Computed values

1T-VSe2 [P-3m1]
functional: HSE06
magnetic moment per atom: 0.34 μ_B/atom

Co₃Ni₂ [R3̄m]
functional: PBEsol
remark: without LO-TO splitting
highest optical phonon frequency at Γ: 294 cm^-1

VRbCl₃ [P6₃/mmc]
functional: WC
remark: not the ground state
maximum site-projected spin moment: 2.423 μ_B
experimental value: ordered moment = 2.31 μB (for V, extrapolated to 0 K, by neutron scattering)

Rh3AsP [I212121], +2.4% biaxial strain in the (100) plane, other dimensions held
functional: PBEsol+DMFT
calculated band gap: 0.00 eV

GaMg₂AuO₄ [I4̄2m], on the lattice of AgMg2GaO4
functional: PBEsol
electronic DOS in a window of about ±0.2 eV centered on the Fermi energy: 0.155 states/eV per atom

CdO [Fm-3m], +2.4% biaxial strain in the (001) plane, other dimensions held
functional: HISS
remark: doubtful
calculated minimum direct band gap: 3.035 eV
experimental value: unstrained CdO (Fm-3m): smallest direct gap = 2.3 eV (approximate)

PdTa [P4/nmm], +0.8% uniaxial strain along [100]
functional: r2SCAN
cell parameter along the c axis: 6.056 Å
D_calc: 14.54 g/cm³
average distance from each atom to its closest neighbor: 2.697 Å
shortest Ta–X distance (X in the first shell): 2.697 Å
first-shell Ta bond distance (max.): 3.314 Å
mean transverse strain ε_trans: -0.339 %

TaFeTeSe₂ [Pm]
functional: HSE06+D3(BJ)
remark: not the ground state
magnetic moment per atom: 0.59 μ_B/atom

Mg2Hg2Se3Te [P3m1]
functional: SevenNet-l3i5 (machine-learned potential)
formation energy from the elements: -0.64 eV/atom

Bi₂SrBa₃O [Immm]
functional: HSE06
D_calc: 6.189 g/cm³
average distance from each atom to its closest neighbor: 3.030 Å
a-axis length: 5.175 Å
b-axis length: 5.249 Å
cell parameter along the c axis: 18.44 Å
mean nearest-neighbour (NN) separation for barium: 2.939 Å

ZnMgSi₂Sb₃P [P1]
functional: HSE06
calculated band gap: 1.27 eV

Fe₅SiAs [P4/mmm], -3% biaxial strain in the (001) plane
functional: PBEsol
min. optical phonon freq. at Γ (imag. as negative): 123.3 cm^-1